Calculated properties

compound & symmetry & system & functional & remark & result & measured \\
\hline
orthorhombic TaW & Cmm2 & - & HSE06 hybrid DFT & - & calculated Eg 0.00 eV & - \\
orthorhombic NiGe & Pnma & -0.8% biaxial strain in the (010) plane & DFT (PBEsol) & - & DOS within ~0.2 eV of EF 0.298 states/eV per atom; strain energy Es 0.551 meV per atom; mean in-plane stress (negative in compression) -1.106 GPa & - \\
tetragonal Cu₅SnSb & P4/mmm & - & HSE06 hybrid DFT & doubtful: it relaxed to a cell whose proportions differ from the given one's by over 8% & DOS within ~0.2 eV of EF 0.247 states/eV per atom & - \\
tetragonal Ta₂Co & I4/mcm & - & EAM (force field) & - & atomic volume 15.7 Å³ per atom & volume 15.49 Å³/atom (diffraction) \\
orthorhombic SrPtO₃ & Imma & (100) biaxial strain, ε = -2% & DFT (PBEsol) & - & strain energy Es 10.03 meV per atom; mean in-plane stress (negative in compression) -6.627 GPa & - \\
hexagonal TaV₂C₃ & P6̄m2 & - & WC & - & magnetic moment per atom 0.22 μB per atom & - \\
rhombohedral ordered CdS₀.₂₅Se₀.₂₅Te₀.₅ & R3m & (0001) biaxial strain, ε = +0.5% & r2SCAN meta-GGA & - & calculated Eg 0.53 eV & - \\
tetragonal ordered In₀.₄Al₀.₆P₀.₂As₀.₈ & I4̄m2 & 6 GPa & r2SCAN meta-GGA & - & static εr 11.0 & - \\
orthorhombic ordered Al₀.₇₅Ga₀.₂₅P₀.₂₅As₀.₂₅Sb₀.₅ & Amm2 & - & PBEsol+D3(BJ)-ATM & without LO-TO splitting & highest-frequency Γ mode without LO–TO splitting 395 1/cm & - \\
monoclinic Nb₂O₅ (niobia) & C2/m & under uniaxial strain of +1.6% in the [100] direction, other dimensions fixed & DD-r2SCANH & - & calculated Eg 5.04 eV & Nb2O5 (phase not stated): band gap 3.4 eV (n-type) \\
C38-type manganese aluminum germanide & - & ε_biax = +2% in the (110) plane, all other strains zero & DFT (PBEsol) & - & magnetic moment per atom 0.63 μB per atom & unstrained MnAlGe (Cu2Sb type, P4/nmm): saturation moment per atom 0.567 μB \\
TaTiN2 & P31m & - & DFT-LDA & - & calculated Eg 0.00 eV & - \\